DFT results

Task: estimate the DFT (PBE) result for monoclinic MgCd$_5$S$_6$ in Cm.
Answer: hole mass (harmonic mean over directions) 0.450 m_e

Task: estimate the DFT (PBE) result for rhombohedral Li$_2$NiCo$_3$O$_8$ in R3m (pressurized to 3 GPa).
Answer: change in volume -2.104 %

Q: What does PBEsol+D3 give for 2H-SnS2 in P-3m1 (+1% biaxial strain in the (0001) plane)?
A: The energy relative to the unstrained cell is 1.876 meV/atom and the mean in-plane stress, positive in tension is 1.472 GPa.

Task: estimate the DFT (PBE) result for Hf4ZrC5 in I4/mmm.
Answer: volume 12.6 Å³/atom

Task: estimate the WC result for CdAuP3 in C2/m (-2% biaxial strain in the (010) plane).
Answer: volume 19.4 Å³/atom

Task: estimate the MS2 result for trigonal SnGe$_9$Si$_6$ in P3m1 (remark: doubtful: it includes the strain energy of another functional's geometry).
Answer: formation energy 0.07 eV/atom

Q: What does MACE-MPA-0 (machine-learned potential) give for rocksalt titanium monocarbide in Fm$\bar{3}$m (pressurized to 5 GPa)?
A: The volume is 10.0 Å³/atom.
Measurements on TiC (Fm-3m) at ambient pressure find a volume of 10.13 Å³/atom (diffraction).

Q: What does DFT (r2SCAN) give for tetragonal CaSnO$_2$S in P4/mmm (remark: doubtful: the gap is so narrow that the bands may be crossed or inverted)?
A: The theoretical smallest direct gap is 0.844 eV.

Task: estimate the PBE+U result for orthorhombic RbAgMnF$_6$ in Imma.
Answer: magnetic moment 0.41 μB/atom

Task: estimate the DFT (PBEsol) result for orthorhombic beryllium silicon nitride in Pna2$_1$.
Answer: theoretical band gap 4.96 eV

Q: What does DFT (PBE) give for tetragonal HfZr$_3$O$_8$ in P$\bar{4}$m2 (biaxially strained by -1.5% in the (001) plane)?
A: The electron effective mass is 0.92 m_e.

Task: estimate the DFT (PBEsol) result for orthorhombic KRbAu$_2$O$_4$ in Amm2 (biaxially strained by -3% in the (001) plane) (remark: doubtful).
Answer: lattice constant a 5.888 Å and lattice constant b 4.374 Å

Q: What does DFT (LDA) give for bcc Fe in Im-3m?
A: The magnetic moment is 2.11 μB/atom.
Experiment gives it a saturation moment per atom of 2.2 μB (bulk).

Task: estimate the optB88-vdW result for a two-dimensional structure of CdZnCl$_4$.
Answer: theoretical band gap 4.00 eV

Q: What does SCAN give for RbLi₂Sb in Fm3̄m, No. 225?
A: The theoretical smallest direct gap is 1.928 eV.

Q: What does DFT (PBEsol) give for cubic perovskite BaRuO3 in Pm-3m?
A: The lattice constant a is 3.971 Å, the density is 7.594 g/cm³ and the mean distance to the nearest neighbour is 2.150 Å.
As measured, it has a = 4.006 Å (powder X-ray diffraction).